Calculated properties

PdTl₂Cl₄ (#123); r²SCAN+rVV10; average volume per atom 29.6 Å^3/atom; vs expt.: volume 31.39 Å³/atom (diffraction)